DFT results

Na2Li2SnO4 (space group C2/m) by r²SCAN+D3(BJ)-ATM → mean electronic relative permittivity 2.953, long-wavelength refractive index (mean over directions) 1.718
orthorhombic HfNbV2C4 (space group Pmm2, orthorhombic) by PET-OMAD-S (machine-learned potential) → lowest optical phonon at the zone centre (negative if imaginary) 121.2 cm⁻¹
γ-TiCu, -3% biaxial strain in the (110) plane by DFT-PBEsol → volume 13 Å³ per atom; vs experiment: unstrained TiCu (P4/nmm): volume = 14.22 Å³/atom (diffraction)
cubic Hf2FeCu (space group Fm-3m, cubic) by DFT-r2SCAN → volume 16 Å³ per atom
1T-PtS2, -3% biaxial strain in the (10-10) plane by SevenNet-l3i5+D3(BJ) (machine-learned potential) → volume 17 Å³ per atom; vs experiment: unstrained PtS2 (P-3m1): volume = 18.26 Å³/atom (diffraction)
wurtzite CdS (space group P63mc) by PBEsol on HSE06 bands + SOC → hole mobility at 300 K (in the basal plane) 26.09 cm²/(V s), hole mobility at 300 K (along c) 19.46 cm²/(V s), hole mobility at 300 K (in the strained plane, on average) 22.77 cm²/(V s), hole mobility at 300 K (normal to the strained plane) 26.09 cm²/(V s); vs experiment: hole mobility = 15 cm²/(V s) (in the basal plane, 295 K, drift mobility, time of flight), hole mobility = 50 cm²/(V s) (wurtzite, 300 K), hole mobility = 0.005 m²/(V s) (300 K, pure)
hexagonal BaCdOSe (space group P6_3mc, hexagonal), +0.75% biaxial strain in the (0001) plane by DFT-PBEsol → volume 25 Å³ per atom
cubic Cs2Te (space group Fm-3m, cubic) by WC → volume 56 Å³ per atom
wurtzite CdSe (space group P63mc), at 8 GPa by DFT-PBEsol (remark: without LO-TO splitting) → highest zone-center phonon 225 cm⁻¹
Mg5S4Te (space group I-4m2) by DFT-r2SCAN → electron effective mass 0.31 electron masses
Sr3Ca3GeS8 (space group R-3m) by DFT-PBEsol → lowest optical phonon at the zone centre (negative if imaginary) 71.32 cm⁻¹
V8Pd (space group I4/mmm), at 4.5 GPa by DFT-r2SCAN → lowest optical phonon at the zone centre (negative if imaginary) 149.3 cm⁻¹